DFT results

We ran PET-OMat-S (machine-learned potential) on CdNiO2 [Pmmm] and found that its V/N is 11.8 Å³ per atom. When Na4Br3Cl [Pm-3m] is calculated with GGA-PBEsol, the V/N is 24.9 Å³ per atom. We ran MACE-MPA-0 (machine-learned potential) on orthorhombic Ag₆AlAs [Pmm2, No. 25] and found that its V/N is 17.7 Å³ per atom. As measured, LaCoAl4 (Pmma) has a volume of 18.40 Å³/atom (diffraction). We ran GGA-PBE on orthorhombic LaCoAl₄ [Pmma, No. 51] and found that its V/N is 18.3 Å³ per atom. When trigonal Ti₃Ta₃C₄Si₂ [P3m1, No. 156] (biaxially strained by +1.6% in the (0001) plane) is calculated with PET-OMat-S (machine-learned potential), the V/N is 12.8 Å³ per atom. When HfSi2O6 [C222] is calculated with PET-MAD-S 1.6+D3(BJ) (machine-learned potential), the V/N is 16.7 Å³ per atom. We ran GGA-PBEsol on tetragonal ZrCrN₂ [P4/mmm, No. 123] and found that its V/N is 10.5 Å³ per atom. When cubic Sr₂CrVO₆ [Fm3̄m, No. 225] is calculated with PET-OMat-S (machine-learned potential), the V/N is 11.9 Å³ per atom. When unstrained V (Im-3m) is measured, the volume is 13.83 Å³/atom (diffraction). When bcc vanadium metal (biaxially strained by +0.5% in the (110) plane) is calculated with GGA-PBEsol, the V/N is 13.0 Å³ per atom. When CdZnTe2 [P3m1] is calculated with PET-OMat-S (machine-learned potential), the V/N is 32.9 Å³ per atom. When MgZnGe2O6 [R3] is calculated with rigid-ion Morse (force field), the V/N is 9.8 Å³ per atom. When Ga3AlO6 [R3] (+4.5% biaxial strain in the (0001) plane) is calculated with GFN1-xTB (tight binding), the V/N is 10.9 Å³ per atom. When rhombohedral HgZnSSe [R3m, No. 160] (biaxially strained by +1% in the (0001) plane) is calculated with Stillinger-Weber (force field), the V/N is 24.1 Å³ per atom. When HfZr2TiO8 [Cmm2] is calculated with GGA-PBEsol, the V/N is 12.0 Å³ per atom. When orthorhombic ordered Co₂Si₀.₂₅Ge₀.₇₅ [Imm2, No. 44] (under 16 GPa) is calculated with MACE-MPA-0 (machine-learned potential), the V/N is 10.8 Å³ per atom. When tetragonal EuAg₈P₄ [I4/m, No. 87] is calculated with PBE+U, the V/N is 19.7 Å³ per atom. When orthorhombic ordered Sn₀.₂₅Si₀.₇₅O₂ [Fmm2, No. 42] is calculated with rigid-ion Morse (force field), the V/N is 20.4 Å³ per atom. We ran PBE+D3(BJ) on tetragonal Zr₂Pd₃AlCl₂ [I4̄m2, No. 119] (under 1.5 GPa) and found that its V/N is 19.4 Å³ per atom. In the lab, unstrained SnSe (Fm-3m) shows a volume of 27.27 Å³/atom (diffraction). When orthorhombic tin(II) selenide [Pnma, No. 62] (uniaxial [100] strain of +0.5%) is calculated with rev-vdW-DF2, the V/N is 27.3 Å³ per atom. When orthorhombic K₂PbPBr [Cmmm, No. 65] is calculated with SCAN, the V/N is 35.2 Å³ per atom. When Sr2RuSnO6 [C2/m] (+0.5% uniaxial strain along [100]) is calculated with SevenNet-l3i5 (machine-learned potential), the V/N is 13.3 Å³ per atom. When monoclinic ordered Sc₀.₅In₀.₅N [C2/m, No. 12] (biaxially strained by -2% in the (001) plane) is calculated with GGA-PBEsol, the V/N is 11.6 Å³ per atom. In experiments on unstrained NiO (Fm-3m), the volume is 9.08 Å³/atom (diffraction). When NiO [R-3m] (-1.5% biaxial strain in the (0001) plane) is calculated with GGA-PBE, the V/N is 9.1 Å³ per atom. Measurements on Mg2Pb (Fm-3m) find a volume of 26.62 Å³/atom (diffraction). When antifluorite dimagnesium plumbide is calculated with r²SCAN, the V/N is 26.9 Å³ per atom. When hexagonal YNi₄B [P6/mmm, No. 191] (biaxially strained by +3.6% in the (101̄0) plane) is calculated with DFT-LDA, the V/N is 12.1 Å³ per atom. When beta-InSe [P63/mmc] is calculated with DFT-LDA, the V/N is 28.0 Å³ per atom. When tetragonal SnCd₂Se₃ [I4/mmm, No. 139] is calculated with GGA-PBEsol, the V/N is 23.6 Å³ per atom. We ran PET-OMat-S (machine-learned potential) on trigonal Fe₃CoMn₂ [P3m1, No. 156] and found that its V/N is 10.3 Å³ per atom. We ran PET-OMAD-S (machine-learned potential) on hexagonal Mn₆IrPd [P6̄m2, No. 187] and found that its V/N is 11.3 Å³ per atom. We ran r²SCAN on tetragonal ordered Cd₀.₈Hg₀.₂Se [I4̄m2, No. 119] and found that its V/N is 29.1 Å³ per atom. We ran WC on tetragonal NaBiSn₂O₆ [P4/mmm, No. 123] and found that its V/N is 13.5 Å³ per atom. In the lab, LaPd3 (Pm-3m) shows a volume of 18.98 Å³/atom (diffraction). We ran GGA-PBE on L12 LaPd₃ and found that its V/N is 18.9 Å³ per atom.